DFT results

According to PET-OMat-S (machine-learned potential), Pd8Al (space group I4/mmm) has a volume of 15.1 Å³ per atom.
At the hybrid DFT (HSE06) level, AuAgK2Rb2P2 (space group #6) shows a shortest distance from Ag to its first shell of neighbours of 2.444 Å and a longest distance from Ag to its first shell of neighbours of 2.454 Å.
At the rigid-ion Morse (force field) level, TiMg6O8 (space group #225) (+1% uniaxial strain along [001]) shows an energy relative to the unstrained cell of 0.533 meV/atom and a uniaxial stress, positive in tension of 1.632 GPa.
At the DFT-LDA level, GaZnNi4Hf2 (space group #164) (+1.6% uniaxial strain along [1-100]) shows a computed band gap of 0.00 eV.
According to DFT (PBEsol), scandium sesquioxide (space group #12) has a volume of 11.9 Å³ per atom. In the lab, Sc2O3 (Ia-3) shows a volume of 11.80 Å³/atom (diffraction).
At the PET-OMat-S (machine-learned potential) level, Zn2TlCsP2 (space group #164) (remark: without LO-TO splitting) shows a highest zone-center phonon of 301 cm⁻¹.
According to DFT (r2SCAN), La5As4Sb (space group I4/mmm) (+0.75% biaxial strain in the (001) plane) has a density of states within about 0.2 eV of the Fermi level of 0.051 states/eV per atom, an energy relative to the unstrained cell of 1.667 meV/atom and a mean in-plane stress, positive in tension of 1.159 GPa.
According to SevenNet-0 (machine-learned potential), Hf3Zr2Co2 (space group C2/m) (remark: without LO-TO splitting) has a highest zone-center phonon of 172 cm⁻¹.
At the WC level, TaFeAs (space group P-62m) (remark: doubtful: it includes the strain energy of another functional's geometry) shows a formation energy of -0.38 eV per atom.
According to hybrid DFT (HSE06), Ag3RhSc4 (space group #123) has a volume of 19.2 Å³ per atom.
According to DFT (r2SCAN), GaHgZnV (space group #139) has a volume of 15.7 Å³ per atom.
At the DFT (PBEsol) level, PbZrSr2O6 (space group #146) (remark: doubtful) shows a hole mass (harmonic mean over directions) of 1.822 m_e.
According to hybrid DFT (HSE06), Mg3Zn3Se5Te (space group P3m1) has a computed smallest direct gap of 1.773 eV and a hole mass (harmonic mean over directions) of 0.358 m_e.
According to CAM-B3LYP, carbon bisulfide (space group #64) (-2.4% biaxial strain in the (001) plane, other dimensions held) has a computed band gap of 6.97 eV.
At the MS-B86bl level, magnesium telluride (space group #164) shows a computed smallest direct gap of 2.578 eV. Measurements on MgTe (F-43m) find a band gap of 3.6 eV.
According to r2SCAN+rVV10, Ge2Si2C (space group Imm2) has a density of states within about 0.2 eV of the Fermi level of 0.071 states/eV per atom.
According to DFT (PBEsol), GaFeMn4 (space group #12) (remark: doubtful) has a formation energy of -0.06 eV per atom.
According to DFT (PBEsol), NaNCO (space group #160) (-2.4% biaxial strain in the (0001) plane) has an electron effective mass of 0.64 electron masses.
At the HSE06+D3 level, gamma-InSe (space group R3m) (+1.2% biaxial strain in the (10-10) plane) shows a volume of 30.7 Å³ per atom.
At the DFT (PBEsol) level, InCsI3 (space group #148) (+0.75% biaxial strain in the (0001) plane) shows a strain normal to the (0001) plane of -0.831 %.
At the DFT (r2SCAN) level, Ru2VO6 (space group Cmmm) shows a formation energy of -1.64 eV per atom.
According to rVV10, C32H22Br2O2 (space group #2) (at 2 GPa) has a lowest optical phonon at the zone centre (negative if imaginary) of 39.60 cm⁻¹.
According to SevenNet-0 (machine-learned potential), Ag4Mg2Ba (space group #139) has a formation energy of -0.23 eV per atom.
According to hybrid DFT (HSE06), ordered Hg0.25Cd0.75Se0.5Te0.5 (space group #160) (-3% biaxial strain in the (10-10) plane, other dimensions held) has a mean distance to the nearest neighbour of 2.660 Å, a shortest distance from Te to its first shell of neighbours of 2.744 Å and a longest distance from Te to its first shell of neighbours of 2.786 Å.